When orthorhombic GeZrO4 [#65] (uniaxial [010] strain of -1%) is calculated with rigid-ion Morse (force field), the mean atomic volume is 11.0 Å^3/atom. Measurements on unstrained GeZrO4 (I41/a) find a volume of 10.41 Å³/atom (diffraction).

We ran PBE+U on KCr4F13 [I-4] and found that its mean atomic volume is 12.1 Å^3/atom.

When rhombohedral Al2PAs [#160] (uniaxial [0001] strain of +3%) is calculated with DFT-r2SCAN, the mean atomic volume is 22.1 Å^3/atom.

When tetragonal MgPb3O4 [#107] is calculated with GLLB-SC, the computed lowest direct bandgap is 4.226 eV.